Computed values

r2SCAN run on Zr3Ir2PdZnGa2 in Amm2 finished: V_zz at the Ir nucleus = 39.6 ×10²¹ V/m², electric field gradient asymmetry η at the iridium nucleus = 0.02, absolute value of the nuclear quadrupole coupling constant of iridium = 782 MHz, highest Ir NQR frequency = 391 MHz
r²SCAN+rVV10 run on RbPbIrCl6 in P-31c finished: V_zz at the Ir nucleus = 1.47 ×10²¹ V/m², electric field gradient asymmetry η at the iridium nucleus = 0.00, absolute value of the nuclear quadrupole coupling constant of iridium = 29.0 MHz, highest Ir NQR frequency = 14.5 MHz
r²SCAN+SOC run on Pd4Ag in Immm finished: magnetic anisotropy energy density = 1.00 MJ/m³, magneto-crystalline anisotropy energy E_MCA = 0.12 meV per magnetic atom
an optimally tuned hybrid with spin-orbit coupling run on Bi12SiO20 in I23, structure relaxed at the r²SCAN level finished: theoretical bandgap = 3.59 eV; vs measured: band gap = 3.16 eV (powder, diffuse reflectance UV-vis absorption edge)
r²SCAN+rVV10 run on Rb2Hg2Bi in Immm finished: V_zz at the Hg nucleus = 38.6 ×10²¹ V/m², electric field gradient asymmetry η at the mercury nucleus = 0.26
r2SCAN run on Sr2Au3InGe4 in P-4m2 finished: elastic stiffness constant C44 = 18.7 GPa
r2SCAN run on BaIrCu2 in R-3m finished: V_zz at the Ir nucleus = 18.5 ×10²¹ V/m², electric field gradient asymmetry η at the iridium nucleus = 0.00
r²SCAN+U+rVV10 shifted to the HSE06 gap run on TiVCl6 in P-31m finished: 589 nm refractive index = 1.35
r²SCAN with HSE06 band edges run on La2MgGeO6 in R-3, germanium-on-magnesium antisite (Ge_Mg), at the chemical potential limit most favorable to the defect finished: defect formation energy with E_F halfway between the VBM and CBM = 0.42 eV
r²SCAN with HSE06 band edges run on orthorhombic-I ZrO2 in Pbca, zirconium-site niobium (Nb_Zr), at the chemical potential limit most favorable to the defect finished: E_f(q = +1, E_F = E_VBM) = -3.52 eV, E_f(q = 0, E_F = E_VBM) = 0.54 eV, E_f(q = -1, E_F = E_VBM) = 4.99 eV
HSE06+SOC run on BaYAgSe2S in Cmcm finished: n_i at 900 K = 1.3e+14 per cm³
HSE06+SOC run on C6H4Cu2N4S2 in P21/c finished: intrinsic Seebeck coefficient at 900 K with DOS scattering = 976 uV/K